DFT results

1. Zr7Ti(P2O7)8 (P-1): PBE0 theoretical minimum direct band gap 5.70 eV, ρ 2.91 g/cm^3, decomposition energy ΔE<sub>d</sub> (compound minus competing phases) 10 meV atom⁻¹
2. monoclinic TlHP<sub>2</sub>O<sub>7</sub> (P2<sub>1</sub>/c, no. 14): DFT-HSE06 theoretical minimum direct band gap 3.96 eV, theoretical band-gap energy (incl. SOC) 3.93 eV
3. triclinic YSbO<sub>4</sub> (P-1, no. 2): DFT-HSE06 theoretical minimum direct band gap 4.43 eV
4. orthorhombic InSbSe<sub>3</sub> (Pnma, no. 62): r2SCAN+rVV10 theoretical minimum direct band gap 1.45 eV; vs observed: band gap = 0.92 eV (optical measurement)
5. monoclinic Cu<sub>2</sub>CdGeTe<sub>2</sub>S<sub>2</sub> (C2, no. 5): DFT-HSE06 theoretical minimum direct band gap 1.10 eV, theoretical band-gap energy (incl. SOC) 1.01 eV
6. trigonal nickel vanadium oxide Ni<sub>2</sub>V<sub>4</sub>O<sub>9</sub> (P-3c1, no. 165): DFT-HSE06 theoretical minimum direct band gap 2.26 eV, ρ 5.22 g/cm^3, decomposition energy ΔE<sub>d</sub> (compound minus competing phases) 14 meV atom⁻¹
7. CuPt-ordered Ga<sub>0.5</sub>Al<sub>0.5</sub>As (R3m, no. 160): HSE06+D3 theoretical minimum direct band gap 1.93 eV, theoretical band-gap energy (incl. SOC) 1.82 eV, ρ 4.63 g/cm^3, decomposition energy ΔE<sub>d</sub> (compound minus competing phases) 4 meV atom⁻¹
8. hexagonal K<sub>3</sub>Ta<sub>3</sub>O<sub>6</sub>(BO<sub>3</sub>)<sub>2</sub> (P-62m, no. 189): DFT-HSE06 theoretical minimum direct band gap 4.39 eV; vs observed: band gap = 4.0 eV (tungsten bronze)
9. chalcopyrite BeSnAs<sub>2</sub> (I-42d, no. 122): DFT-HSE06 theoretical minimum direct band gap 1.46 eV
10. rhombohedral Rb<sub>2</sub>TiTeO<sub>6</sub> (R3, no. 146): DFT-HSE06 theoretical minimum direct band gap 3.95 eV
11. KTbS2 (R-3m): DFT-HSE06 (remark: 4f levels left out) theoretical minimum direct band gap 3.91 eV
12. LaZn2PN4 (I-42m): DFT-HSE06 theoretical minimum direct band gap 3.75 eV
13. Sr3TeO6 (P21/c): DFT-HSE06 theoretical minimum direct band gap 5.41 eV, theoretical band-gap energy (incl. SOC) 5.23 eV
14. AgZn2InTe4 (I-4): DFT-HSE06 theoretical minimum direct band gap 1.33 eV, theoretical band-gap energy (incl. SOC) 1.05 eV
15. tetragonal silver beryllium tin telluride Ag<sub>2</sub>BeSnTe<sub>4</sub> (I-4, no. 82): DFT-HSE06 theoretical minimum direct band gap 1.17 eV, theoretical band-gap energy (incl. SOC) 0.87 eV
16. monoclinic In<sub>3</sub>AsSe<sub>6</sub> (Pm, no. 6): DFT-HSE06 theoretical minimum direct band gap 1.83 eV, theoretical band-gap energy (incl. SOC) 1.09 eV